Formula  Space group  System  Functional  Remark  Result  measured
Al2PAs  P3m1  +3.6% biaxial strain in the (0001) plane  GGA-PBEsol  -  Hill shear modulus 39.85 GPa; Young's modulus (Voigt–Reuss–Hill average) 98.45 GPa; C11 116.3 GPa; C12 36.72 GPa; C13 29.01 GPa  -
wurtzite BAs  P63mc  -  mBJ  -  electron band mass 0.33 m₀  -
RuO2  P42/mnm, #136  -  LDA  -  lowest zone-center optical phonon frequency (negative if imaginary) 168.8 cm-1  -
MgCdSe2  P3m1, #156  -  LDA  -  hole effective mass (harmonic mean over directions) 0.325 m₀  -
NiAs-type IrSn  -  ε_biax = -0.8% in the (0001) plane  PET-OMat-S (machine-learned potential)  -  atomic volume 19.7 Å3/atom  unstrained IrSn (P63/mmc): volume = 19.05 Å³/atom (diffraction)
Nowotny–Juza LiMgAs  -  external pressure of 20 GPa  GGA-PBEsol  without LO-TO splitting  top zone-centre optical mode 450 cm-1  -
BeZnS2  P3m1, #156  ε_[0001] = +2%, uniaxial  GW (G0W0 from PBE)  -  calculated direct band gap 4.378 eV  -
AlB2-type HfB2  P6/mmm  -  GGA-PBE  -  atomic volume 10.0 Å3/atom  volume = 9.90 Å³/atom (diffraction)
CsRb3Br4  Pm-3m, #221  -  GGA-PBEsol  -  ΔEf -1.87 eV atom⁻¹  -
HfTaNbC3  I4mm  -  GGA-PBE  -  ΔEf -0.76 eV atom⁻¹  -
ceria (CeO2)  Fm-3m  +1.5% biaxial strain in the (001) plane, other dimensions held  r²SCAN  doubtful  electron band mass 3.47 m₀  -
antifluorite Rb2Te  Fm-3m, #225  -  GGA-PBEsol  -  bulk modulus 13 GPa  -